| Crystal | Space group | Case | Theory | Remark | Result | measured |
|---|---|---|---|---|---|---|
| CaRuNi3O8 | R-3m | - | SOGGA11 | - | net magnetization 0.30 μ_B/atom | - |
| NbPd2Al | P4/mmm | - | AM05 | - | density of electronic states g(E) within roughly 0.2 eV on either side of the Fermi level 0.616 states/eV per atom; average band velocity magnitude at E_F 4.782 10⁵ m/s | - |
| gamma-Ba4Ta2O9 | P63/m | ε_[1-100] = +1.2%, uniaxial | GGA-PBEsol | - | strain energy 0.732 meV atom⁻¹; uniaxial stress (tension positive) 1.122 GPa | - |
| orthorhombic In7Pb5 | Pmm2 | +2.25% (001) biaxial strain | PET-MAD-S 1.6 (machine-learned potential) | - | strain energy 1.831 meV atom⁻¹; mean in-plane stress σ_∥ (positive = tensile) 0.491 GPa | - |
| rhombohedral FeBr3 | R-3 | under an applied pressure of 1 GPa | LDA | - | net magnetization 0.00 μ_B/atom | - |
| C5H4N2O2 | P21/m | - | LDA | - | effective mass of electrons 3.06 m₀ | - |
| orthorhombic CoIn2 | Fddd | +1.5% strain along [001], no Poisson relaxation | r2SCAN+SOC | doubtful: the average over energy may be far from the value at the Fermi level itself, and can even change the other way | density of electronic states g(E) within roughly 0.4 eV on either side of the Fermi level 0.875 states/eV per atom | - |
| hexagonal Hf4AlC2Se | P-6m2 | +1.5% (0001) biaxial strain | optB88-vdW | - | density of electronic states g(E) within roughly 0.2 eV on either side of the Fermi level 0.203 states/eV per atom | - |
| rhombohedral NiRhF6 | R-3 | - | PET-OMat-S (machine-learned potential) | - | mean atomic volume 12.6 A^3/atom | - |
| tetragonal FeP | I4/mmm | - | LDA+U | - | computed E_g 0.00 eV | - |
| orthorhombic Sn2MgO3 | Pmn21 | - | r²SCAN | - | maximum first-shell Mg–neighbour separation r_max 1.924 Å | - |
| Pd2Cu3In2 | C2/m | - | HSE06 | - | Voigt–Reuss–Hill shear modulus 30.92 GPa; isotropic Young's modulus in the Voigt–Reuss–Hill (VRH) scheme 85.26 GPa; Poisson's ratio (Voigt–Reuss–Hill average) 0.379; v_L (polycrystal) 4.032 km s⁻¹; polycrystalline shear wave velocity 1.783 km s⁻¹; Debye temperature from elastic constants 240.6 K | - |
| hexagonal YF3 | P63/mmc | - | LC-ωPBE | - | computed E_g 15.81 eV | - |
| hexagonal Hf2S | P63/mmc | - | HSE06 | - | mean atomic volume 19.4 A^3/atom | - |
| W5Co | Cmmm | -0.75% uniaxial strain along [100] | r²SCAN | - | net magnetization 0.36 μ_B/atom | - |
| triclinic C17H13F3O5S | P-1 | under an applied pressure of 0.5 GPa | rVV10 | without LO-TO splitting | highest phonon wavenumber at q = 0 (without LO–TO splitting) 3158 1/cm | - |
| cubic La3RuSn | Pm-3m | under an applied pressure of 2 GPa | HSE12s | - | density of electronic states g(E) within roughly 0.2 eV on either side of the Fermi level 0.406 states/eV per atom | - |
| Kr | Im-3m | at 3 GPa | HSE06+D3 | - | computed minimum direct band gap 8.916 eV | Kr (Fm-3m) at ambient pressure: band gap = 11.59 eV |
| orthorhombic Sc2BiSe | Pmmn | - | TPSS | - | density of electronic states g(E) within roughly 0.2 eV on either side of the Fermi level 0.486 states/eV per atom | - |
| hexagonal WSSe | P-6m2 | - | GLLB-SC | - | computed minimum direct band gap 1.158 eV | WSSe (alloy, P63/mmc): optical gap = 1.77 eV (1 layer, micro-photoluminescence peak) |
| orthorhombic NbRu4Al3 | Cmmm | - | rMS-RPBEl | doubtful: it includes the strain energy of another functional's geometry | ΔH_f -0.71 eV per atom | - |
| La2NiSb | Pnma | - | BEEF-vdW | - | density of electronic states g(E) within roughly 0.4 eV on either side of the Fermi level 0.900 states/eV per atom | - |
| tetragonal Mg4FeSTe4 | I-4 | - | PET-OMat-S (machine-learned potential) | - | mean atomic volume 30.7 A^3/atom | - |
| defect chalcopyrite CdAl2Se4 | - | +0.8% (001) biaxial strain | r²SCAN | - | computed minimum direct band gap 2.623 eV | unstrained CdAl2Se4 (I-4): band gap = 3.07 eV (single crystal, 85 K, transmittance and reflectance) |